Compound & Space group & Theory & Result & measured \\
\hline
scheelite-type BaWO₄ & I4₁/a & PBE+U & polycrystalline shear modulus G 23.8 GPa; polycrystalline Young's modulus E 62.4 GPa; Poisson's ratio (polycrystalline average) 0.312; C11 88.4 GPa; C12 47.2 GPa; C13 38.1 GPa & - \\
NaCl-type YS & - & PBE0 & C33 240 GPa; C44 20.6 GPa; C66 20.6 GPa & C44 30 GPa \\
schreibersite (Fe₃P) & - & AM05 & formation enthalpy -0.4 eV per atom & formation enthalpy -39 kcal/mol, or -0.423 eV/atom (298 K) \\
cubic MnV₂O₄ & - & optB88-vdW & lattice parameter along the a axis 8.455 angstrom & a = 8.521 Å (powder XRD) \\